## Rh3W (I4/mmm)
HSE results
theoretical band gap: 0.00 eV

## C18H12N6NiS4 (P-1), at 4 GPa
HISS results
theoretical band gap: 2.18 eV

## ordered Ga0.25Al0.75P (Amm2)
RS-DDH results
theoretical band gap: 2.24 eV

## NbZr3CN3 (P4/mmm)
HSE results
theoretical band gap: 0.00 eV

## ZnBr3 (C2)
vdW-DF2 results
remark: doubtful: it relaxed to a cell whose proportions differ from the given one's by over 8%
theoretical band gap: 1.61 eV

## C18H14O2S2 (P-1), at 2 GPa
r2SCAN+rVV10 results
theoretical band gap: 0.73 eV

## GaHgZnV (I4/mmm)
HSE results
theoretical band gap: 0.00 eV

## PbCs2Br4 (C2/m), on the lattice of Rb2PbBr4
HSE results
theoretical band gap: 3.85 eV

## LiIn2Se3I (Cm)
LDA results
theoretical band gap: 1.21 eV

## NiAu7 (I4/mmm)
BEEF-vdW results
theoretical band gap: 0.00 eV

## Mg2C3 (Pnnm), at 6 GPa
r²SCAN results
theoretical band gap: 1.91 eV

## Fe2Ca3O4Cl2 (I4/mmm), on the lattice of Sr3Fe2O4Cl2
HSE results
theoretical band gap: 0.00 eV

## InFe7CN (P4_2/mmc)
PBEsol+DMFT results
theoretical band gap: 0.00 eV

## Ni3YB2 (P6/mmm)
PBEsol+DMFT results
theoretical band gap: 0.00 eV

## zircon-type VLuO4 (I4_1/amd), -1.5% biaxial strain in the (001) plane
mTASK results
theoretical band gap: 4.12 eV
experiment: unstrained VLuO4 (I41/amd): band gap 3.87 eV (luminescence excitation spectra)

## Cu2NiCo2 (C2/m), -1% uniaxial strain along [010]
GGA-PBEsol results
theoretical band gap: 0.00 eV

## YAlSi2 (P-3m1)
r2SCAN+SOC results
theoretical band gap: 0.00 eV

## Ba2TlNbO6 (R-3), +1.6% uniaxial strain along [0001]
mBJ results
theoretical band gap: 3.14 eV

## Li2CaAg2Sb2 (R-3m)
HSE results
theoretical band gap: 0.00 eV

## W2Sn2S3Se5 (P3m1)
mTASK results
theoretical band gap: 0.00 eV

## GaNiMo4S8 (F-43m), on the lattice of Cr4NiGaS8
HSE results
theoretical band gap: 0.00 eV

## Zn2Au7 (P-31m)
HSE results
theoretical band gap: 0.00 eV

## C18H12N2S2 (P-1)
PBEsol+D3(BJ) results
theoretical band gap: 0.39 eV

## Mo2PbTl2O8 (R-3m)
HSE results
theoretical band gap: 4.29 eV